Calculated properties

Compound, Space group, System, experiment, Functional, Remark, Result
La16Bi15GaO48, R3, -, -, HSE06, -, net moment 0.00 μB/atom
LaCoGe2, Cmcm, (131) surface, -, r2SCAN, "on (131), with the saddle 0.33 eV below the gas", barrier to splitting gaseous H2O in r2SCAN 0.00 eV
Sc2S3, "Fddd, No. 70", -, -, G₀W₀@r²SCAN, -, "calculated excess of the least direct gap over the band gap by G0W0, before the exciton 0.03 eV"
(111) Ru2LaB2 surface, "Fddd, No. 70", -, -, RPBE, -, adsorption energy of C by RPBE 2.10 eV
BaSeF, "C2/m, No. 12", -, -, HSE06, -, calculated least direct gap 2.98 eV
BaLu2Te4, Pnma, -, -, HSE06, -, calculated least direct gap 1.35 eV; calculated band gap with spin-orbit coupling 1.09 eV
Al2Te5, C2/m, -, -, r²SCAN+rVV10, -, energy of formation -0.38 eV/atom
Sn2Ba3, "P4/mbm, No. 127", -, -, r²SCAN+rVV10, the magnetic order is undecided, net moment 0.09 μB/atom
CaMg5, P-62m, -, -, r2SCAN, -, elongation of the equilibrium shape 1.02; flatness of the equilibrium shape 1; share of the equilibrium shape on its main form of face 42 %; mean surface energy of the equilibrium shape 0.70 J/m²; formation energy of a 5 nm particle 0.117 eV per atom; sphericity of the equilibrium shape 0.96
MoBrCl3, "P-1, No. 2", -, -, r²SCAN+U+rVV10, -, shear modulus 9 GPa; Young's modulus 23 GPa
Ni9Mn2W, "P4/mmm, No. 123", -, -, r2SCAN, the magnetic order is undecided, largest atomic moment 3.56 μB; lead of parallel spins over the best other order -2 meV per magnetic atom
(001) GaNi2Y surface, "Pnma, No. 62", spin polarization neglected, -, r²SCAN+rVV10, -, work function 3.61 eV
ZnLiNaO2, "C2/m, No. 12", -, -, r2SCAN, -, shear modulus 34 GPa; Young's modulus 85 GPa
CdI2-type VI2, "P-3m1, No. 164", -, -, r²SCAN+rVV10, -, net moment 0.00 μB/atom
ScSbTe3, "Pnma, No. 62", "neutral V_Sb, Sb-rich", -, r²SCAN+rVV10, -, defect formation energy 1.57 eV
Mo24AuSi7, Im-3, -, -, r2SCAN, -, energy of formation -0.27 eV/atom
CeCs2O3, "Cmc2_1, No. 36", -, -, r2SCAN, -, density 5.22 g/cm³; energy above competing phases -37 meV/atom; cohesive energy 4.83 eV/atom
Zn2LaPN4, "I-42m, No. 121", -, -, r2SCAN, -, density 6.20 g/cm³; energy above competing phases -65 meV/atom; cohesive energy 4.54 eV/atom
(10-10) In2Ti4CN surface, "P-3m1, No. 164", slab: large, -, RPBE, -, adsorption energy of H by RPBE -0.43 eV
Sr11Mg2Si10, C2/m, -, -, r2SCAN, the magnetic order is undecided, net moment 0.04 μB/atom
Bi2Ti4O11, C2/c, -, -, HSE06, -, net moment 0.00 μB/atom
AlTi2N MAX phase, -, -, -, the RPA on formation and cohesion (on r²SCAN's orbitals), -, cohesive energy by the RPA 5.47 eV per atom
In7Cu8SbSe8S8, "C2, No. 5", -, -, r²SCANh, -, net moment 0.00 μB/atom
BiIn8Ga16Al7O48, C2, -, -, r2SCAN, -, "hole mass in the heaviest direction 24.52 mₑ; holes' distance to the next band at their edge 1.27 eV; holes' least distance to the next band, among the states near their edge 0.92 eV; distance from the holes' edge to the other spin's 0.00 eV"
Cu3AsTe4, "Cm, No. 8", -, -, r²SCAN+rVV10, -, density 6.18 g/cm³; cohesive energy 3.11 eV/atom; states at Fermi level 0.417 per eV per atom
(112) GaHfRh2 surface, "I4/mmm, No. 139", -, -, the study of adsorption in HSE06 (starting from r²SCAN's structures), -, adsorption energy of Cl by HSE06 -1.73 eV; adsorption energy of CO by HSE06 -1.53 eV; adsorption energy of Cl less that of CO by HSE06 -0.20 eV
K2Te2, "P6_3/mmc, No. 194", H_i, -, "r²SCAN, against HSE06's band edges", -, "defect's deepest level, from the nearer band edge 0.48 eV; defect's acceptor level, above the valence-band top 0.98 eV; formation energy of interstitial H⁺ at the valence-band top 1.22 eV"
RhCr7Nd8O24, "P-1, No. 2", -, -, r²SCAN+U, -, volume 11.6 Å³/atom
Y15FeO32, "Cm, No. 8", -, -, PBE0, -, density 5.22 g/cm³; energy above competing phases 51 meV/atom
BiGa2Se4, P4/nnc, -, -, r2SCAN, -, net moment 0.00 μB/atom
scheelite-type BaMoO4, I41/a, -, "bulk modulus 56 GPa (scheelite, high-pressure synchrotron powder X-ray diffraction)", HSE06, -, bulk modulus in HSE06 59 GPa; shear modulus in HSE06 25 GPa; Young's modulus in HSE06 66 GPa
Nb8InLi3O22, "P1, No. 1", -, -, r²SCANh, -, net moment 0.00 μB/atom